Computed values

GeS (germanium monosulfide) (space group Cmcm) (with the lattice vectors of SnS) was studied in HSE06@PBE, where its calculated smallest valence-to-conduction band gap at the same k-point equals 1.841 eV. When unstrained GeS (Pnma) is measured, the smallest direct gap is 1.6 eV (single crystal, room-temperature absorption).
A sheet of HfSn2SSe5 (-0.5% uniaxial strain along a shortest lattice vector) was studied in HSE06@PBE, where its calculated smallest valence-to-conduction band gap at the same k-point equals 1.499 eV.
Within r2SCAN+rVV10, zinc-blende BP (space group F-43m) is found to have a calculated smallest valence-to-conduction band gap at the same k-point of 3.623 eV. Experimentally, BP (F-43m) has a smallest direct gap of 4.25 eV (film, photo- and electroreflectance).
CdZnO<sub>2</sub> (space group R3m) was studied in HSE06, where its calculated smallest valence-to-conduction band gap at the same k-point equals 1.228 eV.